{"formula": "orthorhombic Sn5C4O", "sg": "Immm", "case": "-3% isotropic strain within the (001) plane", "xc": "MACE-MPA-0 (machine-learned potential)", "V/N [Å^3/atom]": 13.3}
{"formula": "orthorhombic Co2Ir3Al4", "sg": "Pmmm", "xc": "mBEEF", "net spin moment [Bohr magnetons per atom]": 0.48}
{"formula": "zircon scandium vanadate", "case": "+1% isotropic strain within the (001) plane", "xc": "HSE06", "calculated band-gap energy [eV]": 4.26, "measured": "unstrained ScVO4 (I41/amd): optical gap 3.49 eV (77 K, lowest band of the luminescence excitation spectrum)"}
{"formula": "triclinic C28H12F4N4O2S2", "sg": "P-1", "case": "under an applied pressure of 2 GPa", "xc": "HSE06+D3(BJ)", "remark": "doubtful", "direction-averaged hole mass m_h (harmonic mean) [m₀]": 1.061}
{"formula": "trigonal LaMg2Si2", "sg": "P-3m1", "xc": "PBEsol", "bulk modulus [GPa]": 59}
{"formula": "orthorhombic Ta2CoAg", "sg": "Pmm2", "xc": "SevenNet-l3i5 (machine-learned potential)", "formation enthalpy [eV/atom]": 0.24}
{"formula": "Ti2PtNiGe2", "sg": "R3m", "xc": "PBEsol", "wavenumber of the lowest-lying optical phonon at the Brillouin zone centre (negative if imaginary) [cm⁻¹]": 109.2}
{"formula": "orthorhombic hafnium titanate", "sg": "Cmmm", "xc": "r2SCAN", "θ_D from elastic constants [K]": 598.3}